{"formula": "Pt₅CuAl₄", "sg": "P4/mmm, no. 123", "xc": "hybrid DFT (HSE06)", "min. optical phonon freq. at Γ (imag. as negative) [cm^-1]": 49.26}
{"formula": "BaMn₄O₇", "sg": "P6₃/m, no. 176", "xc": "DFT (r2SCAN)", "remark": "not the ground state", "formation energy from the elements [eV atom⁻¹]": -2.2}
{"formula": "C₂₀H₄₆N₂O₂Zn₂", "sg": "P1̄, no. 2", "xc": "DFT (LDA)", "hole conductivity effective mass (directional harmonic mean) [m₀]": 2.748}
{"formula": "CdPb2ZnO4", "sg": "Imm2", "case": "at 2.5 GPa", "xc": "DFT-PBEsol", "remark": "doubtful", "hole conductivity effective mass (directional harmonic mean) [m₀]": 1.095}
{"formula": "Rb₂SnH₅F", "sg": "I4mm, no. 107", "case": "+0.75% uniaxial strain along [100]", "xc": "DFT-PBEsol", "threshold energy for strong absorption (10 per micrometer) [eV]": 4.359, "R at 589 nm [%]": 9.608, "n(589 nm)": 1.898, "k at 589 nm": 0.000, "n(193 nm)": 1.910, "k at 193 nm": 1.311}
{"formula": "CGa4Cl6O", "sg": "R3m", "case": "at 1 GPa", "xc": "r²SCAN+D3(BJ)-ATM", "hole conductivity effective mass (directional harmonic mean) [m₀]": 1.135}
{"formula": "C₁₆H₈F₂N₂Te₂", "sg": "P2₁/c, no. 14", "xc": "HSE06+D3(BJ)", "remark": "doubtful: it includes the strain energy of another functional's geometry", "formation energy from the elements [eV atom⁻¹]": 0.0}
{"formula": "Mg2Ge5ZnO8", "sg": "P4mm", "xc": "r²SCAN0", "calculated electronic band gap [eV]": 2.2}
{"formula": "Cu₂MnTiS₄", "sg": "Fmm2, no. 42", "xc": "PBEsol+SOC", "maximum spin magnetic moment on a single atom [Bohr magnetons]": 3.948, "magnitude of the largest atomic orbital magnetic moment [Bohr magnetons]": 0.004}
{"formula": "ZnHgAs₂P₂", "sg": "C2, no. 5", "case": "C2 order with 83% unlike pairs", "xc": "hybrid DFT (HSE06)", "remark": "doubtful: it includes the strain energy of another functional's geometry", "total energy minus that of the C2 configuration in which 67% of pairs are unlike [meV per atom]": 17.23}
{"formula": "Zr₇C₃N₄", "sg": "R3̄m, no. 166", "xc": "PET-MAD-S 1.6 (machine-learned potential)", "V/N [Å3/atom]": 13}
{"formula": "Zr₂MnRh", "sg": "Immm, no. 71", "xc": "DFT (r2SCAN)", "V/N [Å3/atom]": 17}
{"formula": "Au₅LaS₄", "sg": "P1̄, no. 2", "xc": "PET-MAD-S 1.6 (machine-learned potential)", "B_0 [GPa]": 29}
{"formula": "Hf₃RuRh₂", "sg": "P4/mmm, no. 123", "case": "at 12 GPa", "xc": "DFT (r2SCAN)", "ΔV/V_0 [%]": -5.214}
{"formula": "Au₃BiSe₄", "sg": "I4̄2m, no. 121", "xc": "DFT (LDA)", "electronic DOS in a window of about ±0.2 eV centered on the Fermi energy [states/eV per atom]": 0.632}
{"formula": "Pd₂AuSn", "sg": "P4/mmm, no. 123", "xc": "hybrid DFT (HSE06)", "min. optical phonon freq. at Γ (imag. as negative) [cm^-1]": 55.92}
{"formula": "inverse perovskite Sr₃GeO", "sg": "Pnma, no. 62", "xc": "DFT (r2SCAN)", "lattice parameter a [Å]": 7.166, "lattice constant b [Å]": 10.12, "cell length c [Å]": 7.141, "ρ [g/cm3]": 4.507, "average nearest-neighbor distance [Å]": 2.691, "minimum distance from O to its nearest neighbors [Å]": 2.567, "experimental value": "a = 7.133, b = 10.097, c = 7.145 Å (diffraction, on the paper's own axes)"}
{"formula": "CoCuBi₃", "sg": "P6₃mc, no. 186", "xc": "DFT (LDA)", "electronic DOS in a window of about ±0.2 eV centered on the Fermi energy [states/eV per atom]": 0.789}
{"formula": "MgHg₂Te₃", "sg": "P3̄m1, no. 164", "xc": "DFT (LDA)", "electronic DOS in a window of about ±0.2 eV centered on the Fermi energy [states/eV per atom]": 0.553}
{"formula": "Li₂ZnGeO₄ (lithium zinc germanate)", "sg": "I4̄2m, no. 121", "xc": "SevenNet-l3i5 (machine-learned potential)", "V/N [Å3/atom]": 11}
{"formula": "Ti₂FeF₉", "sg": "P3̄m1, no. 164", "xc": "DFT-PBEsol", "electronic DOS in a window of about ±0.4 eV centered on the Fermi energy [states/eV per atom]": 0.501, "spin polarisation of the electronic states near the Fermi level [%]": -90.32, "shear modulus (VRH average) [GPa]": 41.25, "VRH Young's modulus [GPa]": 108.8, "stiffness matrix element C11 [GPa]": 154.3, "stiffness matrix element C12 [GPa]": 59.61}
{"formula": "Ba₃CaTe₄", "sg": "P4/mmm, no. 123", "xc": "DFT (r2SCAN)", "stiffness matrix element C13 [GPa]": 10.36, "stiffness matrix element C33 [GPa]": 76.56, "stiffness matrix element C44 [GPa]": 12.98, "Poisson's ratio (Voigt–Reuss–Hill average)": 0.253, "longitudinal sound velocity v_l (polycrystalline) [km s⁻¹]": 3.449, "speed of sound (shear waves, polycrystal) [km s⁻¹]": 1.984}
{"formula": "Cd₄HgS₄Te", "sg": "Imm2, no. 44", "xc": "DFT-PBEsol", "remark": "doubtful: the gap is so narrow that the bands may be inverted", "m_e* [m₀]": 0.05}
{"formula": "Na₃Ag₃As₂", "sg": "R3̄m, no. 166", "xc": "rev-vdW-DF2", "remark": "doubtful: it includes the strain energy of another functional's geometry", "formation energy from the elements [eV atom⁻¹]": -0.3}
{"formula": "SrCaAs₄O₈", "sg": "Cm, no. 8", "xc": "mBJ", "threshold energy for strong absorption (10 per micrometer) [eV]": 4.810, "R at 589 nm [%]": 9.312, "n(589 nm)": 1.878, "k at 589 nm": 0.000, "n(193 nm)": 2.235, "k at 193 nm": 0.407}
{"formula": "LaAu2PdGa2", "sg": "P-3m1", "xc": "DFT-PBEsol", "V/N [Å3/atom]": 19}
{"formula": "Zr₂WSi₂", "sg": "P4/mbm, no. 127", "xc": "TM", "electronic DOS in a window of about ±0.2 eV centered on the Fermi energy [states/eV per atom]": 0.321}
{"formula": "NiSi (nickel monosilicide)", "sg": "C2, no. 5", "xc": "DFT (r2SCAN)", "ρ [g/cm3]": 6.463, "average nearest-neighbor distance [Å]": 2.352, "lattice parameter a [Å]": 5.003, "lattice constant b [Å]": 10.08, "cell length c [Å]": 4.157, "lattice angle β of the conventional cell [°]": 121.7, "experimental value": "NiSi (Pnma): density = 5.927 g/cm³ (X-ray)"}
{"formula": "RbGeO", "sg": "I4/mmm", "xc": "MVS", "calculated electronic band gap [eV]": 0.0}
{"formula": "Ag₂CuAlSe₄", "sg": "I4̄, no. 82", "xc": "DFT (r2SCAN)", "lattice parameter a [Å]": 5.829, "cell length c [Å]": 11.18, "ρ [g/cm3]": 5.441, "average nearest-neighbor distance [Å]": 2.438, "minimum distance from Ag to its nearest neighbors [Å]": 2.600, "distance from Ag to its farthest first-shell neighbor [Å]": 2.602}
{"formula": "Ni₂SSe₂", "sg": "R3̄m, no. 166", "case": "at 3 GPa", "xc": "PBEsol+DMFT", "calculated electronic band gap [eV]": 0.0}
{"formula": "NaCl₃ (sodium trichloride)", "sg": "R3̄m, no. 166", "case": "-0.5% uniaxial strain along [1-100]", "xc": "DFT-PBEsol", "ρ [g/cm3]": 1.841, "average nearest-neighbor distance [Å]": 2.409, "minimum distance from Cl to its nearest neighbors [Å]": 2.274, "distance from Cl to its farthest first-shell neighbor [Å]": 2.274, "average lateral strain [%]": 0.217}